MS0 run on Cu₂PbTe₄Zn (Fmm2) finished: density of states within about 0.4 eV of the Fermi level = 0.331 states/eV per atom
rev-vdW-DF2 run on AlMg₅Pt₆ (Immm), Au at the Pt position (13-fold site), 1 out of 12 (remark: doubtful: it includes the strain energy of another functional's geometry) finished: substitution energy = 0.8 eV
evGW@r2SCAN run on Cu₂LiSSe₃Ta (Cm) finished: theoretical band gap = 3.0 eV
MACE-MPA-0 (machine-learned potential) run on Sc₂Se₂Te (Immm) finished: volume = 27 Å³ per atom
r2SCAN+D3(BJ) run on IrKS₂ (R3̄m) finished: mean electron effective mass = 0.41 electron masses
DFT-r2SCAN run on Mg3Y3AuAgCu (P3) finished: lattice constant a = 7.628 Å, lattice constant c = 4.017 Å
DFT (LDA) run on S₂Sc₃ (R3̄m), (112̄0) surface plane, 7.1 Å thick film finished: density of states within about 0.2 eV of the Fermi level = 1.001 states/eV per atom
r2SCAN+rVV10 run on Nb₃Ni₅Sb₅ (C2), neutral Ni-on-Nb antisite defect (site 2 of 2), 26-atom host supercell, chemical potentials taken from the elemental phases finished: formation energy = 2.6 eV
DFT (LDA) run on CaMgIn (P4/nmm), (100) surface, 8.9 Å film finished: density of states within about 0.2 eV of the Fermi level = 0.602 states/eV per atom
DFT (LDA) run on Au₂PtY (I4̄m2), neutral interstitial Pt, 36-atom host supercell, chemical potentials taken from the elemental phases (remark: doubtful: it includes the strain energy of another functional's geometry) finished: formation energy = 1.1 eV
DFT-HSE06 run on Au₈In (C2/m), (100) surface plane, 17.2 Å thick film finished: density of states within about 0.2 eV of the Fermi level = 0.244 states/eV per atom
DFT-HSE06 run on NaHgSe (C2/m), (010) surface, 10.7 Å film finished: theoretical band gap = 2.5 eV
PBEsol+D3(BJ) run on laurionite-type HIOSr, (010) surface plane, 6.3 Å thick film (remark: doubtful: it includes the strain energy of another functional's geometry) finished: surface energy = 0.8 J/m²
DFT-r2SCAN run on Co₅Ni (P6̄2m), (101̄0) surface plane, 3.7 Å thick film finished: density of states within about 0.2 eV of the Fermi level = 0.972 states/eV per atom, spin polarisation near the Fermi level = -74.24 %, largest spin moment on one atom = 2.153 μB
DFT-r2SCAN run on IrNi₄Sc₅ (P4/mmm), (110) surface plane, 8.8 Å thick film finished: work function = 3.7 eV
DFT-PBEsol run on Ge₃HfPd₃Sc₂ (Amm2), (110) surface plane, 7.3 Å thick film finished: work function = 4.1 eV
DFT-r2SCAN run on GeInLa₂ (Amm2), (110) surface plane, 9.4 Å thick film finished: density of states within about 0.2 eV of the Fermi level = 0.798 states/eV per atom
PBEsol+D3(BJ) run on In5GaP4As2 (P-4m2) finished: theoretical gap between filled and empty levels = 0.183 eV
DFT-r2SCAN run on Ga₄InP₂Sb₃ (Cm), Pb at the Ga position (next to 1 P and 3 Sb), 1 out of 12 finished: substitution energy = 1.6 eV
DFT-r2SCAN run on TiTaNbRu3 (P4mm), neutral Ta-on-Ru antisite (next to 4 Nb, 5 Ru and 4 Ta), 24-atom cell finished: density of states within about 0.4 eV of the Fermi level = 0.637 states/eV per atom
PET-OMat-S (machine-learned potential) run on MnFePt2Ni8 (C2/m) finished: shear modulus (Hill average) = 90.96 GPa, Young's modulus (Hill average) = 224.1 GPa, highest zone-centre vibration of the computed cell = 273.6 cm⁻¹, energy of mixing from MnPtNi4 and FePtNi4 in the Cmmm structure = 0.218 meV/atom, Poisson's ratio (Hill average) = 0.232, longitudinal speed of sound in a polycrystal = 4.811 km/s
DFT-HSE06 run on Pd₂SeSn₂Te₇ (P1) finished: theoretical band gap = 0.0 eV
DFT-PBEsol run on F₆NaRu (R3̄) (remark: doubtful) finished: lattice constant a = 5.648 Å, lattice constant c = 14.52 Å [measured: a = 5.31, c = 14.77 Å (powder XRD)]
PET-OMat-S (machine-learned potential) run on P₂W (Cmc2₁), Rh at the W position, 1 out of 12 finished: substitution energy = 0.6 eV
DFT-HSE06 run on ScAl2Si2 (P-3m1), (10-11) surface, 9.3 Å film finished: theoretical band gap = 0.0 eV
DFT-PBEsol run on As₂Te₂TiZr (Imm2), neutral As-on-Ti antisite defect, 30 atoms/cell finished: density of states within about 0.4 eV of the Fermi level = 0.321 states/eV per atom
DFT-PBEsol run on Au₃BaGe (C2/m), Ag at the Au position (4-fold site), 1 out of 18 finished: density of states within about 0.4 eV of the Fermi level = 0.379 states/eV per atom
DFT-HSE06 run on Cd₃Mg₂S₅ (R3̄m), (112̄0) surface plane, 7.5 Å thick film finished: theoretical smallest direct gap = 1.657 eV
DFT-r2SCAN run on MoNaO₂ (P1̄), Ta at the Mo position (site 2 of 2), 1 out of 8 finished: substitution energy = -1.0 eV
DFT-HSE06 run on Ba₂O₂RuSe₂ (C2/m) finished: net magnetic moment = 0.3 μB per atom
r2SCAN+D3(BJ) run on HgMg₂S₂Te (P3m1) finished: mean electron effective mass = 0.14 electron masses
DFT-PBEsol run on Pd4Sn (Fdd2), neutral Pd-on-Sn antisite, 30-atom cell, Pd-rich finished: formation energy = 0.2 eV